Q: What does PBEsol give for CaCo2O4 (Cmcm)?
A: The mean density of states in a window of roughly ±0.4 eV centred on EF is 0.741 states/eV per atom and the relative energy vs. the Pnma polymorph is 118.4 meV atom⁻¹.

Q: What does PBE give for TiTa5Ru6 (P2/m) (under 6 GPa)?
A: The volume is 15.4 Å3/atom.

Q: What does PBEsol give for HfZr3O8 (I-42m) ((110) biaxial strain, ε = +1.5%) (remark: doubtful)?
A: The reciprocal of the direction-averaged inverse hole effective mass is 1.211 m_e.

Q: What does PBE give for LaCoSb (P63/mmc)?
A: The net magnetization is 0.25 μ_B/atom.

Q: What does PBEsol0 give for MgZn4O5 (R3m) (+1% biaxial strain in the (0001) plane)?
A: The calculated lowest direct bandgap is 3.292 eV.
In experiments on Zn0.8Mg0.2O (alloy, Fm-3m), the smallest direct gap is 4.73 eV (film, abstract says band gap).

Task: estimate the PBE result for TaCrC2 (R-3m) (lattice fixed to that of TaWC2).
Answer: mean density of states in a window of roughly ±0.2 eV centred on EF 0.481 states/eV per atom, mean Fermi speed 4.015 10⁵ m/s, spin polarization near EF 31.02 % and maximum atom-resolved spin moment 2.031 Bohr magnetons

Q: What does WC give for AgGeF6 (P-1) (remark: doubtful: the average over energy may be far from the value at the Fermi level itself, and can even change the other way)?
A: The mean density of states in a window of roughly ±0.2 eV centred on EF is 0.715 states/eV per atom.

Task: estimate the PET-OMat-S (machine-learned potential) result for Fe5Co6Pt2Ni (P4mm) (+1.5% uniaxial strain along [110]).
Answer: volume 12.1 Å3/atom